* LiC [Immm], Mg substituting for Li, under -1.5% of biaxial strain in the (100) plane, 12.5% Mg: PBE+D3 calculated maximum gap around the Fermi energy 2.899 eV, calculated occupied-unoccupied gap 0.000 eV
* Hf2ZrSn3N8 [P1], neutral Zr-on-Sn antisite (site 2 of 3), 28-atom cell: HSE03 calculated maximum gap around the Fermi energy 2.471 eV, calculated occupied-unoccupied gap 2.471 eV
* monoclinic strontium hafnium tin oxide Sr2HfSnO6 [C2/m], F atom occupying an O lattice site (3-fold site), with 16.7% fluorine: SCAN calculated maximum gap around the Fermi energy 2.376 eV, calculated occupied-unoccupied gap 0.000 eV
* trigonal cadmium zinc oxide CdZnO2 [P3m1]: PBE0 calculated maximum gap around the Fermi energy 1.849 eV, calculated occupied-unoccupied gap 1.849 eV
* SnBiSbTe4 [C2/m]: r2SCAN+rVV10 calculated maximum gap around the Fermi energy 0.402 eV, calculated occupied-unoccupied gap 0.402 eV
* cotunnite-type CaH2 [Pnma], Y atom occupying a Ca lattice site, 1 out of 8: MS2 calculated maximum gap around the Fermi energy 3.328 eV, calculated occupied-unoccupied gap 0.000 eV
* monoclinic yttrium lutetium tantalum oxide YLuTa2O8 [C2], neutral Lu interstitial, 24 atoms per supercell: PBEsol calculated maximum gap around the Fermi energy 2.690 eV, calculated occupied-unoccupied gap 0.000 eV
* orthorhombic NaNO2 [Imm2], W atom occupying a Na lattice site, 1 out of 8: HSE06@PBE calculated maximum gap around the Fermi energy 2.002 eV, calculated occupied-unoccupied gap 0.828 eV, net spin magnetization integrated over the cell 0.999 μB, maximum local spin moment 0.061 μB [measured: undoped NaNO2 (Imm2): optical gap = 3.14 eV (single crystal, 298 K, approximate, optical absorption edge)]
* rhombohedral rubidium potassium hydride RbKH2 [R-3m], Na atom occupying a K lattice site, 1 out of 7: PBE calculated maximum gap around the Fermi energy 3.082 eV, calculated occupied-unoccupied gap 3.082 eV
* rhombohedral magnesium zinc oxide Mg2Zn3O5 [R3m], S atom occupying an O lattice site (site 2 of 5), 1 out of 15: PBE0@PBE calculated maximum gap around the Fermi energy 3.260 eV, calculated occupied-unoccupied gap 3.260 eV [measured: Zn0.6Mg0.4O (alloy, wurtzite, P63mc): optical gap = 4.35 eV (film, 298 K, approximate, excitonic absorption edge, barrier layers, optical transmittance)]
* trigonal ZrSn2S5Se [P3m1], P atom occupying a Se lattice site, 1 out of 4: PBE0 (remark: doubtful) calculated maximum gap around the Fermi energy 0.553 eV, net spin magnetization integrated over the cell 1 μB, maximum local spin moment 0.237 μB
* trigonal Sn2Ge3Si3 [P3m1]: r2SCAN0 (remark: doubtful) calculated maximum gap around the Fermi energy 0.355 eV, calculated occupied-unoccupied gap 0.355 eV
* triclinic Al2TaNbN4O2 [P1]: HSE06+D3(BJ) calculated maximum gap around the Fermi energy 4.032 eV, calculated occupied-unoccupied gap 4.032 eV
* InGa3Te2Se2 [P3m1], Sn substituting for In, 25% Sn: PBE0 calculated maximum gap around the Fermi energy 0.353 eV, calculated occupied-unoccupied gap 0.000 eV
* monoclinic Si2GeO6 [C2], Ga atom occupying a Si lattice site, 1 out of 8: HSE06 calculated maximum gap around the Fermi energy 5.358 eV, calculated occupied-unoccupied gap 0.306 eV, net spin magnetization integrated over the cell 1 μB, maximum local spin moment 0.244 μB
* LiCaP [P31m], neutral P vacancy (next to 3 Ca and 6 Li), 27-atom cell: HSE06 (remark: doubtful: the run may have ended in a false, metastable or unconverged electronic or spin state) calculated maximum gap around the Fermi energy 1.168 eV, net spin magnetization integrated over the cell 0.265 μB, maximum local spin moment 0.011 μB
* WMoS4 [P-6m2], neutral S interstitial, 24-atom cell: r²SCAN calculated maximum gap around the Fermi energy 0.570 eV, calculated occupied-unoccupied gap 0.570 eV [measured: undoped WMoS4 (alloy, P63/mmc): band gap = 1.4 eV (photoluminescence at ambient conditions)]
* rhombohedral indium gallium aluminum oxide InGa2AlO6 [R3], Zn atom occupying an In lattice site, 1 out of 4: RPBE calculated maximum gap around the Fermi energy 2.547 eV, calculated occupied-unoccupied gap 0.000 eV
* hexagonal Mo2SSe3 [P-6m2], neutral Se-site vacancy (site 2 of 3), 36 atoms per supercell: HSE06@PBE calculated maximum gap around the Fermi energy 0.652 eV, calculated occupied-unoccupied gap 0.652 eV
* tetragonal indium gallium aluminum antimonide InGaAl2Sb4 [P-4m2]: PBE calculated maximum gap around the Fermi energy 0.282 eV, calculated occupied-unoccupied gap 0.282 eV
* Li3MnO2F2 [Cmmm], Ni substituting for Mn, 1 in 4: HSE03 (remark: doubtful) calculated maximum gap around the Fermi energy 2.552 eV
* monoclinic Ga5AlP2As4 [Pm]: HSE06@PBE calculated maximum gap around the Fermi energy 1.850 eV, calculated occupied-unoccupied gap 1.850 eV
* monoclinic GeSi2 [Cm], neutral Ge on the Si site (site 2 of 8), 24 atoms per supercell: GFN1-xTB (tight binding) calculated maximum gap around the Fermi energy 0.311 eV, calculated occupied-unoccupied gap 0.311 eV
* monoclinic strontium manganese oxide SrMn2O4 [C2/c], neutral O-site vacancy (site 2 of 2), 28 atoms per supercell: r²SCAN calculated maximum gap around the Fermi energy 0.962 eV, calculated occupied-unoccupied gap 0.962 eV